First-principles data

theta-TaN in P-6m2, +2.4% uniaxial strain along [1-100] | revPBE | volume: 11.2 Å³ per atom [experiment: unstrained TaN (P-6m2): volume = 10.78 Å³/atom (diffraction)]
InPbSi in P63/mmc, at 1 GPa | PBE | volume: 24.7 Å³ per atom
Ba2RuTaO6 in P4/mmm | PBEsol | volume: 13.1 Å³ per atom
SnF4 in I4/mmm | PET-MAD-S 1.6+D3(BJ) (machine-learned potential) | volume: 13.0 Å³ per atom [experiment: volume = 13.01 Å³/atom (diffraction)]
HfTi3O8 in Cm, -1.2% biaxial strain in the (010) plane | GFN1-xTB (tight binding) | volume: 11.1 Å³ per atom
SnSiO4 in Cmmm | rigid-ion Morse (force field) | volume: 10.1 Å³ per atom
ordered Ga1.5Al0.5O3 in No. 8, -0.8% biaxial strain in the (001) plane | PET-OMat-S (machine-learned potential) | volume: 10.6 Å³ per atom
intermetallic Pt2TiCu9 in No. 123 | MACE-MPA-0 (machine-learned potential) | volume: 13.0 Å³ per atom